Relaxed structures from a DFT study of Sb on Be's site in BeO (P63mc)

They can include metastable forms, forms that only their symmetry keeps from distorting, and reference structures, such as a clean host or a free molecule. Many lattices were held, and may come from another functional.

A supercell with the defect (35 Be, 36 O and 1 Sb atoms, charge +3), relaxed in r2SCAN:
72
Lattice="8.0785 0 0 4.0393 6.9962 0 0 0 8.7474" pbc="T T T"
Be 4.038 3.888 0.013
Be 8.078 6.22 0.013
Be 2.827 1.581 0.053
Be 5.25 1.581 0.053
Be 6.642 3.992 0.053
Be 9.513 3.992 0.053
Be 5.431 6.091 0.053
Be 10.725 6.091 0.053
O 4.038 3.888 1.644
O 2.694 1.555 1.664
O 5.383 1.555 1.664
O 8.078 1.556 1.721
O 6.731 3.89 1.664
O 9.424 3.89 1.664
O 5.387 6.219 1.664
O 8.078 6.22 1.654
O 10.769 6.219 1.664
Be 4.039 0.761 2.216
Be 2.707 3.119 2.214
Be 5.37 3.119 2.214
Be 4.038 5.425 2.214
Be 6.746 5.451 2.216
Be 9.409 5.451 2.216
Be 1.447 0.72 2.252
Be 6.63 0.72 2.252
Be 8.078 3.227 2.252
O 4.039 0.776 3.839
O 2.698 3.114 3.839
O 5.379 3.114 3.839
O 4.038 5.436 3.839
O 6.734 5.444 3.839
O 9.422 5.444 3.839
O 1.341 0.781 3.867
O 6.736 0.781 3.867
O 8.078 3.105 3.867
Be 8.078 1.556 4.156
Be 2.723 1.578 4.365
Be 5.354 1.578 4.365
Be 4.038 3.888 4.38
Be 6.697 3.904 4.365
Be 9.459 3.904 4.365
Be 5.381 6.182 4.365
Be 8.078 6.22 4.381
Be 10.774 6.182 4.365
O 2.706 1.565 6.007
O 5.371 1.565 6.007
O 4.038 3.888 6.043
O 6.717 3.896 6.007
O 9.439 3.896 6.007
O 5.384 6.203 6.007
O 8.078 6.22 6.035
O 10.771 6.203 6.007
Be 1.457 0.715 6.413
Be 6.621 0.715 6.413
O 8.078 1.556 6.379
Be 8.078 3.239 6.413
Be 4.039 0.774 6.543
Be 2.702 3.116 6.545
Be 5.375 3.116 6.545
Be 4.038 5.431 6.545
Be 6.735 5.445 6.543
Be 9.42 5.445 6.543
O 1.581 0.643 8.185
O 6.496 0.643 8.185
O 4.039 0.778 8.211
O 2.671 3.098 8.228
O 5.406 3.098 8.228
O 8.078 3.382 8.185
O 6.732 5.443 8.211
O 9.424 5.443 8.211
O 4.039 5.467 8.228
Sb 8.078 1.556 8.539

A supercell with the defect (95 Be, 96 O and 1 Sb atoms, charge +3), relaxed in r2SCAN:
192
Lattice="10.7714 0 0 5.3857 9.3283 0 0 0 13.1211" pbc="T T T"
Be 5.386 1.557 0.012
Be 4.063 3.901 0.013
Be 6.707 3.901 0.013
Be 5.385 6.189 0.013
Be 8.075 6.217 0.012
Be 10.771 6.245 0.011
Be 13.466 6.218 0.012
Be 9.447 8.538 0.011
Be 12.096 8.538 0.011
Be 2.866 1.578 0.057
Be 7.906 1.579 0.057
Be 9.317 4.025 0.057
Be 12.224 4.025 0.057
Be 6.798 8.388 0.057
Be 14.745 8.389 0.057
O 2.699 1.554 1.667
O 5.385 1.555 1.66
O 8.071 1.554 1.667
O 10.771 1.554 1.717
O 4.037 3.885 1.654
O 6.733 3.885 1.654
O 9.421 3.893 1.667
O 12.12 3.893 1.667
O 5.385 6.22 1.654
O 8.077 6.218 1.66
O 10.771 6.219 1.658
O 13.465 6.218 1.66
O 6.736 8.544 1.667
O 14.807 8.545 1.667
O 9.425 8.55 1.658
O 12.117 8.55 1.658
Be 4.068 0.765 2.219
Be 6.704 0.765 2.219
Be 2.712 3.121 2.226
Be 5.386 3.111 2.207
Be 8.059 3.121 2.226
Be 4.04 5.441 2.207
Be 6.731 5.441 2.207
Be 9.422 5.473 2.219
Be 12.121 5.473 2.219
Be 5.386 7.751 2.226
Be 8.104 7.756 2.219
Be 10.772 7.774 2.205
Be 13.44 7.756 2.219
Be 1.444 0.721 2.274
Be 9.328 0.721 2.274
Be 10.771 3.223 2.274
O 4.041 0.777 3.847
O 6.731 0.777 3.847
O 2.694 3.11 3.85
O 5.386 3.11 3.843
O 8.077 3.11 3.85
O 4.04 5.441 3.843
O 6.732 5.441 3.843
O 9.425 5.444 3.847
O 12.118 5.444 3.847
O 5.386 7.772 3.85
O 8.08 7.773 3.847
O 10.772 7.774 3.844
O 13.463 7.773 3.847
O 1.349 0.776 3.862
O 9.423 0.776 3.862
O 10.772 3.112 3.862
Be 2.713 1.562 4.394
Be 5.385 1.559 4.389
Be 8.058 1.562 4.394
Be 10.771 1.554 4.399
Be 4.048 3.891 4.387
Be 6.723 3.891 4.387
Be 9.408 3.9 4.395
Be 12.134 3.9 4.394
Be 5.385 6.208 4.387
Be 8.074 6.216 4.389
Be 10.771 6.225 4.39
Be 13.468 6.216 4.389
Be 6.735 8.529 4.395
Be 9.43 8.548 4.39
Be 12.112 8.548 4.39
Be 14.807 8.529 4.394
O 2.698 1.555 6.031
O 5.385 1.556 6.03
O 8.073 1.555 6.031
O 4.041 3.888 6.029
O 6.73 3.888 6.029
O 9.422 3.891 6.031
O 12.12 3.891 6.031
O 5.385 6.216 6.029
O 8.077 6.218 6.03
O 10.771 6.22 6.031
O 13.465 6.218 6.03
O 6.734 8.546 6.031
O 9.426 8.55 6.031
O 12.116 8.55 6.031
O 14.808 8.546 6.031
O 10.771 1.554 6.069
Be 1.385 0.755 6.523
Be 9.387 0.755 6.522
Be 10.772 3.154 6.523
Be 4.052 0.772 6.559
Be 6.72 0.772 6.559
Be 2.705 3.117 6.556
Be 5.386 3.111 6.562
Be 8.067 3.117 6.556
Be 4.041 5.441 6.562
Be 6.731 5.441 6.562
Be 9.423 5.455 6.559
Be 12.12 5.455 6.559
Be 5.386 7.76 6.556
Be 8.089 7.765 6.559
Be 10.772 7.774 6.564
Be 13.454 7.765 6.559
O 1.348 0.777 8.221
O 4.041 0.777 8.211
O 6.731 0.777 8.211
O 9.424 0.777 8.22
O 2.698 3.112 8.207
O 5.386 3.111 8.217
O 8.074 3.112 8.207
O 10.772 3.111 8.221
O 4.041 5.441 8.217
O 6.731 5.441 8.217
O 9.425 5.444 8.211
O 12.118 5.444 8.211
O 5.386 7.768 8.207
O 8.081 7.773 8.211
O 10.772 7.774 8.217
O 13.463 7.773 8.211
Be 10.771 1.555 8.319
Be 2.721 1.57 8.714
Be 5.386 1.558 8.734
Be 8.05 1.57 8.714
Be 4.048 3.892 8.739
Be 6.723 3.892 8.739
Be 9.397 3.904 8.714
Be 12.145 3.904 8.714
Be 5.385 6.208 8.739
Be 8.075 6.217 8.734
Be 10.771 6.223 8.737
Be 13.467 6.217 8.734
Be 6.733 8.518 8.714
Be 9.429 8.548 8.737
Be 12.114 8.548 8.738
Be 14.809 8.518 8.714
O 2.709 1.561 10.38
O 5.386 1.558 10.394
O 8.063 1.561 10.38
O 4.038 3.886 10.407
O 6.732 3.886 10.407
O 9.411 3.897 10.38
O 12.131 3.897 10.38
O 5.385 6.219 10.407
O 8.075 6.217 10.394
O 10.771 6.218 10.403
O 13.467 6.217 10.394
O 6.734 8.533 10.38
O 14.808 8.534 10.38
O 9.424 8.551 10.403
O 12.119 8.551 10.403
Be 1.464 0.709 10.79
Be 9.309 0.71 10.791
O 10.772 1.555 10.822
Be 10.771 3.245 10.79
Be 4.071 0.771 10.919
Be 6.701 0.771 10.919
Be 2.709 3.119 10.914
Be 5.386 3.111 10.928
Be 8.062 3.119 10.914
Be 4.041 5.441 10.928
Be 6.731 5.441 10.927
Be 9.415 5.473 10.918
Be 12.128 5.473 10.919
Be 8.1 7.75 10.918
Be 13.443 7.75 10.919
Be 5.386 7.755 10.914
Be 10.772 7.774 10.929
O 1.595 0.632 12.575
O 9.179 0.635 12.575
O 4.081 0.774 12.586
O 6.692 0.774 12.586
O 2.668 3.095 12.599
O 5.386 3.11 12.593
O 8.103 3.096 12.599
O 10.77 3.399 12.576
O 4.04 5.441 12.593
O 6.732 5.441 12.593
O 9.408 5.48 12.586
O 12.136 5.479 12.586
O 8.103 7.74 12.586
O 13.441 7.74 12.586
O 5.386 7.802 12.599
O 10.772 7.774 12.588
Sb 10.773 1.556 12.912

A supercell with the defect (35 Be, 36 O and 1 Sb atoms, charge +3), relaxed in HSE06 with r2SCAN's correction to the forces for the k-mesh:
72
Lattice="8.0527 0 0 4.0263 6.9738 0 0 0 8.7199" pbc="T T T"
Be 4.027 3.873 0.016
Be 8.054 6.198 0.016
Be 2.819 1.574 0.056
Be 5.237 1.574 0.056
Be 6.623 3.976 0.056
Be 9.484 3.976 0.056
Be 5.415 6.07 0.056
Be 10.693 6.07 0.056
O 4.028 3.873 1.642
O 2.687 1.548 1.663
O 5.369 1.548 1.663
O 8.054 1.548 1.718
O 6.712 3.874 1.663
O 9.397 3.874 1.663
O 5.371 6.197 1.663
O 8.054 6.197 1.652
O 10.738 6.197 1.663
Be 4.025 0.759 2.213
Be 2.698 3.109 2.211
Be 5.352 3.109 2.211
Be 4.025 5.408 2.211
Be 6.724 5.434 2.213
Be 9.379 5.434 2.213
Be 1.439 0.719 2.251
Be 6.611 0.719 2.251
Be 8.051 3.214 2.251
O 4.025 0.773 3.831
O 2.688 3.104 3.831
O 5.361 3.104 3.831
O 4.025 5.419 3.831
O 6.711 5.427 3.831
O 9.391 5.427 3.831
O 1.337 0.778 3.861
O 6.713 0.778 3.861
O 8.051 3.097 3.861
Be 8.054 1.548 4.158
Be 2.716 1.569 4.357
Be 5.34 1.569 4.357
Be 4.028 3.873 4.371
Be 6.679 3.889 4.357
Be 9.429 3.889 4.357
Be 5.367 6.161 4.357
Be 8.054 6.198 4.371
Be 10.741 6.161 4.357
O 2.7 1.558 5.993
O 5.356 1.558 5.993
O 4.028 3.873 6.027
O 6.697 3.881 5.993
O 9.412 3.881 5.994
O 5.369 6.18 5.994
O 8.054 6.197 6.019
O 10.739 6.18 5.994
Be 1.45 0.713 6.403
Be 6.6 0.713 6.403
O 8.054 1.548 6.367
Be 8.051 3.227 6.403
Be 4.025 0.771 6.526
Be 2.693 3.107 6.528
Be 5.357 3.107 6.528
Be 4.025 5.413 6.528
Be 6.713 5.428 6.526
Be 9.389 5.428 6.526
O 1.572 0.643 8.165
O 6.478 0.644 8.165
O 4.025 0.774 8.188
O 2.661 3.089 8.205
O 5.388 3.089 8.205
O 8.05 3.368 8.165
O 6.711 5.427 8.188
O 9.392 5.427 8.188
O 4.025 5.45 8.205
Sb 8.054 1.548 8.52

A supercell with the defect (35 Be, 36 O and 1 Sb atoms, charge +3), relaxed in PBEsol with r2SCAN's correction to the forces for the k-mesh:
72
Lattice="8.0834 0 0 4.0417 7.0004 0 0 0 8.7516" pbc="T T T"
Be 4.044 3.887 0.015
Be 8.084 6.222 0.015
Be 2.828 1.582 0.054
Be 5.258 1.58 0.055
Be 6.648 3.99 0.055
Be 9.523 3.989 0.055
Be 5.432 6.093 0.055
Be 10.738 6.092 0.055
O 4.044 3.887 1.647
O 2.694 1.553 1.667
O 5.394 1.553 1.668
O 6.741 3.886 1.668
O 9.431 3.886 1.668
O 5.39 6.224 1.668
O 8.085 6.221 1.655
O 10.78 6.223 1.668
O 8.085 1.554 1.76
Be 4.04 0.762 2.218
Be 2.708 3.121 2.218
Be 5.374 3.12 2.218
Be 4.04 5.429 2.219
Be 6.749 5.455 2.218
Be 9.414 5.455 2.218
Be 1.44 0.725 2.276
Be 6.64 0.724 2.276
Be 8.082 3.222 2.276
O 4.04 0.776 3.842
O 2.699 3.116 3.844
O 5.382 3.116 3.844
O 4.04 5.439 3.844
O 6.737 5.448 3.842
O 9.426 5.448 3.842
O 1.342 0.781 3.889
O 6.738 0.781 3.889
O 8.082 3.109 3.889
Be 8.085 1.554 4.268
Be 2.727 1.575 4.373
Be 5.359 1.575 4.373
Be 4.043 3.887 4.386
Be 6.704 3.905 4.373
Be 9.466 3.905 4.373
Be 5.388 6.184 4.373
Be 8.085 6.221 4.385
Be 10.782 6.183 4.373
O 2.714 1.566 6.015
O 5.373 1.565 6.015
O 4.044 3.887 6.048
O 6.719 3.898 6.015
O 9.452 3.898 6.014
O 5.389 6.2 6.015
O 8.085 6.221 6.039
O 10.781 6.199 6.014
O 8.084 1.555 6.318
Be 1.45 0.719 6.414
Be 6.63 0.718 6.413
Be 8.082 3.235 6.413
Be 4.04 0.775 6.548
Be 6.738 5.449 6.548
Be 9.425 5.449 6.547
Be 2.704 3.119 6.55
Be 5.377 3.119 6.55
Be 4.04 5.433 6.55
O 1.579 0.644 8.174
O 6.498 0.64 8.174
O 4.039 0.776 8.216
O 2.673 3.101 8.233
O 5.409 3.1 8.233
O 8.084 3.388 8.174
O 6.737 5.449 8.215
O 9.425 5.449 8.215
O 4.04 5.469 8.233
Sb 8.083 1.556 8.579
